Simulation summary

Calculations on H20Si17O7F14 [P1] with r²SCAN+rVV10 yield a mean atomic volume of 14.5 A^3/atom.
With rev-vdW-DF2, we obtain for F₆Hg₃Si [P2/m] a density of 6.97 g/cm3 and a decomposition energy (negative if stable) of -18 meV atom⁻¹.
Calculations on body-centered cubic Ag₃O₄P with r²SCAN yield an enthalpy of formation of -1.22 eV atom⁻¹. Measurements on it find a formation enthalpy of -1005 kJ/mol, or -1.302 eV/atom (298 K).
Calculations on Sr2Mg3Al [R-3m] with r²SCAN yield an enthalpy of formation of -0.13 eV atom⁻¹.
Calculations on Ca2PbBr6 [P-31m] with DD-r²SCANH with spin-orbit coupling yield an energy by which the lowest direct gap exceeds the band gap with the DD-r2SCANH functional of 0.07 eV.
With HSE, we obtain for AsIn a calculated bandgap energy of 0.43 eV. As measured, AsIn (F-43m) has a band gap of 0.36 eV.
With r²SCAN+rVV10, we obtain for Al₂Si₂Sr [P3̄m1] a net spin moment of 0.00 Bohr magnetons per atom.
With GGA-PBEsol, we obtain for CrB-type AlHf a direction-averaged CLTE (PBEsol, full QHA, T = 300 K) of 8.7 ×10⁻⁶ K⁻¹ and a PBEsol thermal expansion mode cancellation ratio −α_neg/α_pos at 300 K of 0.0 %.
Calculations on Li₂O₃V [C2/c] with derived from harmonic phonons (r²SCAN+U, with PBEsol+U's Born charges) yield a harmonic CV per unit volume at 298 K from r2SCAN with a Hubbard U correction of 2.98 MJ/(m³·K).
With a learned potential, harmonic, on a structure that the potential relaxed and DFT didn't, we obtain for BaBeO₈Si₃ [P3] (element: Ba) a frequency of the softest zone-centre optic mode with a machine-learning interatomic potential (negative when imaginary) of 17 cm-1, a highest Γ-point phonon frequency without LO-TO splitting (machine-learning potential) of 1263 cm-1, a lowest cell-doubling zone-boundary phonon frequency (MLIP, imaginary modes shown as negative) of 16 cm-1, a frequency of the most unstable phonon mode with a machine-learned interatomic potential (negative, or 0 if all modes are stable) of 0 cm-1, a highest phonon wavenumber calculated with a machine-learning force field of 1351 cm-1 and a ⟨ωph⟩ (ML potential) of 527 cm-1.
With r²SCAN+rVV10, we obtain for CuNbTe₂ [P2₁/m] a highest ⁹³Nb NQR transition frequency ν_NQR of 5.05 MHz.
With r²SCAN, we obtain for AsGaO₈P₂ [P1] a net spin moment of 0.00 Bohr magnetons per atom.